In<sub>2</sub>VPO<sub>8</sub> (Amm2), +2.4% biaxial strain in the (001) plane by rev-vdW-DF2 => hole mass (harmonic mean over directions) 1.642 m_e, energy relative to the unstrained cell 8.819 meV/atom, mean in-plane stress, positive in tension 4.360 GPa
CaLaV<sub>2</sub>O<sub>6</sub> (P2<sub>1</sub>) by PBE+U => net magnetic moment 0.04 μB/atom
matlockite (PbFCl), +3% biaxial strain in the (001) plane, other dimensions held by PBE => lowest optical phonon at the zone centre (negative if imaginary) -41.33 cm⁻¹, mean electronic relative permittivity 4.410, long-wavelength refractive index (mean over directions) 2.100, birefringence (extraordinary less ordinary index) -0.114; vs measured: unstrained PbFCl (P4/nmm): refractive index 2.15 (single crystal, at 420 nm)
B2 W<sub>0.5</sub>Mo<sub>0.5</sub> by SevenNet-0 (machine-learned potential) => energy relative to the Cmmm structure 11.71 meV/atom
YAlO<sub>3</sub> (R-3c) by LDA => formation energy -3.71 eV/atom; vs measured: YAlO3 (perovskite, Pnma): formation enthalpy -1813.4 kJ/mol, or -3.7589 eV/atom (298 K)
Ag<sub>6</sub>InSn (P4/mmm), +1% uniaxial strain along [001] by PBEsol => lattice constant a 4.138 Å, lattice constant c 8.398 Å, density 10.17 g/cm³, mean distance to the nearest neighbour 2.926 Å, shortest distance from In to its first shell of neighbours 2.926 Å, longest distance from In to its first shell of neighbours 2.938 Å
InSbSe3, sheet by MS2 => calculated smallest direct gap 1.379 eV
ThRu<sub>3</sub>Si<sub>2</sub> (P6/mmm), +1% biaxial strain in the (11-20) plane by PBEsol => volume 16.3 Å³/atom
Hf<sub>2</sub>Zr<sub>2</sub>CN<sub>2</sub> (R3m), +1.5% biaxial strain in the (0001) plane by SevenNet-l3i5 (machine-learned potential) => energy relative to the unstrained cell 7.510 meV/atom, mean in-plane stress, positive in tension 5.594 GPa
LiF (Fm-3m), +1% biaxial strain in the (001) plane, other dimensions held by PBE => calculated smallest direct gap 8.731 eV; vs measured: unstrained LiF (Fm-3m): optical gap 12.6 eV (lowest exciton)
rock-salt PbSe (Fm-3m), -1.6% biaxial strain in the (001) plane by r²SCAN (remark: without LO-TO splitting) => highest zone-center phonon frequency 58 cm-1; vs measured: unstrained PbSe (NaCl type, Fm-3m): zone-centre TO phonon 44 cm⁻¹ (77 K)
ZnHfO3 (R3c), +1% biaxial strain in the (11-20) plane by PBEsol => mean electron effective mass 0.37 m_e
ordered Ta<sub>0.5</sub>Nb<sub>0.5</sub>As<sub>0.5</sub>P<sub>0.5</sub> (Imm2), +0.8% biaxial strain in the (001) plane by PBEsol (remark: doubtful) => mean Fermi velocity 3.227 10⁵ m/s
Ge<sub>2</sub>Sc<sub>2</sub>Se<sub>2</sub>Te<sub>3</sub> (Cm) by MACE-MPA-0 (machine-learned potential) => formation energy -0.80 eV/atom
TiGe<sub>2</sub> (Immm) by r²SCAN => formation energy -0.23 eV/atom
orthorhombic Br1 Cl1 N2 Ti2 (Pmm2) by PBE+D3(BJ) (remark: doubtful) => mean electron effective mass 0.32 m_e
LaCo<sub>2</sub>Bi<sub>2</sub>O<sub>7</sub> (Cmc2<sub>1</sub>) by PBE+U => volume 13.8 Å³/atom
rutile VO2 (P42/mnm), -3.6% uniaxial strain along [001] by LDA => density of states within about 0.2 eV of the Fermi level 0.791 states/eV per atom, largest spin moment on one atom 0.002 μB
BN (Fmm2), +2.4% uniaxial strain along [100] by GFN1-xTB (tight binding) => calculated smallest direct gap 3.791 eV; vs measured: BN (hexagonal (h-BN), P63/mmc): smallest direct gap 6.4 eV (film, 300 K, photocurrent spectroscopy)
ordered Mg<sub>0.125</sub>Cd<sub>0.375</sub>Zn<sub>0.5</sub>O (Pm) by MACE-MPA-0 (machine-learned potential) => volume 14.0 Å³/atom
Sn2Si3Ge5 (C2), -1% uniaxial strain along [100] by GFN1-xTB (tight binding) => energy relative to the unstrained cell 0.620 meV/atom, uniaxial stress, positive in tension -0.790 GPa
ordered LiTa<sub>0.5</sub>Nb<sub>0.5</sub>O<sub>3</sub> (C2) by MACE-MPA-0 (machine-learned potential) (remark: without LO-TO splitting) => highest zone-center phonon frequency 725 cm-1
Pb2ZrTiO6 (Pmm2), +1.5% biaxial strain in the (010) plane by PBEsol => lattice constant a 4.068 Å, lattice constant b 7.853 Å, lattice constant c 4.329 Å, density 7.798 g/cm³, mean distance to the nearest neighbour 2.033 Å, shortest distance from Pb to its first shell of neighbours 2.465 Å
half-Heusler LuNiBi by r²SCAN (remark: without LO-TO splitting) => highest zone-center phonon frequency 177 cm-1